Sr2MnGa2O6 [R-3m] (at 5 GPa) was studied in MACE-MPA-0 (machine-learned potential), where its volume equals 14.4 Å³/atom.

Ba2OTe [P4/nmm] (under biaxial strain of -2% in the (001) plane) was studied in MACE-MPA-0+D3(BJ) (machine-learned potential), where its volume equals 30.9 Å³/atom. As measured, unstrained Ba2OTe (P4/nmm) has a volume of 31.49 Å³/atom (200 K, diffraction).

ordered Mg0.25Cd0.5Hg0.25Se [P3m1] was studied in PET-OMat-S (machine-learned potential), where its volume equals 29.4 Å³/atom.

Heusler AlCo2Zr was studied in DFT-PBEsol, where its volume equals 13.5 Å³/atom.